Calculated properties

With LDA, we obtain for Hg1 Se1 Te3 Zn3 [Pmm2, orthorhombic] a GH of 23.33 GPa, a VRH-averaged elastic modulus E of 61.38 GPa, a Hill-averaged Poisson ratio of 0.315, a longitudinal sound speed in the polycrystalline material of 3.640 km/s and a shear sound speed (polycrystalline) of 1.891 km/s.
Calculations on Al1 O4 Ta1 [P2/c, monoclinic] with GGA-PBEsol yield a wavenumber of the lowest-lying optical phonon at the Brillouin zone centre (negative if imaginary) of 119.8 cm⁻¹, a mean electronic dielectric constant ε∞ of 4.616 and a mean long-wavelength refractive index of 2.149.
Calculations on Ag2 Ba1 O2 [I4_1/amd, tetragonal] with B3PW91 yield a calculated bandgap of 3.45 eV.
With GGA-PBEsol, we obtain for Cr1 Ga1 [P2_13, cubic] (remark: not the ground state; doubtful) a wavenumber of the lowest-lying optical phonon at the Brillouin zone centre (negative if imaginary) of 18.53 cm⁻¹.
Calculations on Fe3 Zn1 [R-3m, rhombohedral] with r²SCAN yield a mean atomic volume of 12.1 Å³ per atom.
With GGA-PBEsol, we obtain for W2CSi [Pmc21] a mean atomic volume of 12.5 Å³ per atom.
With HSE, we obtain for Br3 Sb1 Sr3 [Pm-3m, cubic] a calculated bandgap of 2.30 eV.
With LDA, we obtain for cubic GaSb (-1.5% biaxial strain in the (110) plane) a mean atomic volume of 27.2 Å³ per atom.
Calculations on Cl3 O1 W1 [Cmcm, orthorhombic] with r²SCAN (remark: doubtful: it includes the strain energy of another functional's geometry) yield a formation energy per atom of -1.27 eV per atom. When Cl3 O1 W1 (phase not stated) is measured, the formation enthalpy is -694.1 kJ/mol (single crystal).
With GGA-PBEsol, we obtain for rock-salt CaO (-1% biaxial strain in the (111) plane) a calculated bandgap of 3.50 eV. Measurements on unstrained CaO (Fm-3m) find a band gap of 7.03 eV.
With GGA-PBEsol, we obtain for Ba1 Ca1 O8 W2 [I-4, tetragonal] a mean atomic volume of 14.7 Å³ per atom.
With r2SCAN-L, we obtain for AgTi4 [I4/mmm] (+4.5% shear strain between [100] and [001]) a calculated bandgap of 0.00 eV.
With GGA-PBEsol, we obtain for Ba1 Ga2 N4 Si1 [I-42m, tetragonal] a wavenumber of the lowest-lying optical phonon at the Brillouin zone centre (negative if imaginary) of 150.0 cm⁻¹, an orientation-averaged phonon thermal conductivity at 300 K of 7.250 W/(m K), a lattice thermal conductivity κ⊥ (normal to c) at 300 K of 8.074 W/(m K), a c-axis phonon thermal conductivity κph at T = 300 K of 5.600 W/(m K) and a direction-averaged lattice contribution to the thermal conductivity at 300 K with every element isotopically pure of 7.301 W/(m K).
Calculations on Ga1 O6 V3 [R3, rhombohedral] with r²SCAN (remark: without LO-TO splitting) yield a highest Γ-point phonon frequency of 637 cm⁻¹.
With r2SCAN+SOC, we obtain for MnIr [Pmma] (remark: not the ground state; doubtful) a near-Fermi-level density of states (DOS, window half-width ≈ 0.2 eV) of 0.819 states/eV per atom and an average vF of 3.844 10⁵ m/s.
With PET-OMAD-S+D3(BJ) (machine-learned potential), we obtain for Ge1 N2 Zn1 [R-3m, rhombohedral] a mean atomic volume of 9.3 Å³ per atom. Experiment gives Ge1 N2 Zn1 (Pna21) a volume of 11.40 Å³/atom (diffraction).
Calculations on ZnSnP2 [P-4m2] (+1% biaxial strain in the (001) plane) with HSEsol yield a calculated lowest direct bandgap of 1.244 eV. As measured, unstrained ZnSnP2 (chalcopyrite, I-42d) has a band gap of 1.66 eV (at Γ).
With HSE, we obtain for ZrFe4Pd [F-43m] a near-Fermi-level density of states (DOS, window half-width ≈ 0.2 eV) of 0.474 states/eV per atom, a spin polarization around the Fermi energy of -26.54 % and a max. atomic spin moment ms of 3.023 Bohr magnetons.
With PET-OMat-S (machine-learned potential), we obtain for WNi6Sn [P4/mmm] a mean atomic volume of 12.5 Å³ per atom.
With r2SCAN+rVV10, we obtain for C1 Ge1 Pb1 Sn1 [P-4m2, tetragonal] a near-Fermi-level density of states (DOS, window half-width ≈ 0.2 eV) of 0.173 states/eV per atom.
With LDA, we obtain for Si3 Ti2 V1 [Amm2, orthorhombic] (at 12 GPa) a near-Fermi-level density of states (DOS, window half-width ≈ 0.2 eV) of 0.612 states/eV per atom.
With HISS, we obtain for Al3BN2P2 [P-4m2] a calculated bandgap of 1.49 eV.
Calculations on Ag5 In1 [R32, rhombohedral] with LDA yield a formation energy per atom of -0.05 eV per atom.
With GGA-PBEsol, we obtain for C1 Si3 [P-4m2, tetragonal] (+1.6% biaxial strain in the (001) plane, other dimensions held) an average nearest-neighbor distance of 2.075 Å, a minimum first-shell distance around Si of 2.003 Å and a d_max from Si to its first coordination shell of 2.289 Å.